We ran r²SCAN+rVV10 on I-Cu₂MoS₄ in I4̄2m, No. 121 and found that its bulk modulus K is 33 GPa.
We ran phonons alone in r²SCAN, at 300 K on Ti₃GaC₂ (titanium gallium carbide) in P6₃/mmc, No. 194 and found that its r2SCAN electron mean free path at 300 K, including any spin-orbit correction is 10.3 nm and its phonon-limited electrical resistivity at 300 K (r2SCAN, including any spin-orbit correction) is 19.10 micro-ohm cm.
We ran r²SCAN+U on ZrWO₄ (zirconium tungsten oxide) in P2/c, No. 13 (temperature: 300) and found that its r2SCAN+U BTE 4ph share of heat-carrying phonon scattering at T = 300 K is 3.0 %, its Λ_50 (r2SCAN+U phonon BTE, 300 K) is 48.0 nm and its enhancement of lattice thermal conductivity by isotopic purification at 300 K (r2SCAN+U) is 0.8 %.
When the (105) facet of AgZnGaS₃ (silver zinc gallium sulfide) in I4̄2d, No. 122 is calculated with r2SCAN, the surface energy σ is 0.49 J/m2.
Measurements on Ba2 Ge1 Se2 Te2 (P21/m) find a volume of 33.13 Å³/atom (diffraction). We ran r²SCAN+rVV10 on Ba2 Ge1 Se2 Te2 in P2₁/m, No. 11 and found that its volume per atom is 34.0 Å³ per atom.
We ran HSE06 on Ag2 Hg1 Se1 Si1 Te3 in P1, No. 1 and found that its theoretical bandgap is 1.59 eV.
When NdMo₆Te₈ (neodymium molybdenum telluride) in R3̄, No. 148 is calculated with r²SCAN+rVV10, the ΔH_f is -0.48 eV per atom.
We ran r²SCAN+U on GdYV₂O₈ (gadolinium yttrium vanadium oxide) in I4̄m2, No. 119 and found that its shear elastic modulus is 51 GPa and its Young's modulus of elasticity is 135 GPa.